## CoIr₇Ni₄ (space group Cmmm, #65)
DFT-HSE06 results
remark: doubtful: it includes the strain energy of another functional's geometry
E_f: 0.19 eV per atom

## At₄CdMg (space group I4̄, #82), 1/1 superlattice
DFT-HSE06 results
E_f: -1.12 eV per atom

## AlB2-type ZrB2 (space group P6/mmm)
MS2 results
remark: doubtful: it includes the strain energy of another functional's geometry
E_f: -1.04 eV per atom
experimental value: formation enthalpy = -326.8 kJ/mol, or -1.129 eV/atom (298 K, fluorine bomb calorimetry)

## LiPd₂ (space group Fd3̄m, #227)
rSCAN results
remark: doubtful: it includes the strain energy of another functional's geometry
E_f: -0.22 eV per atom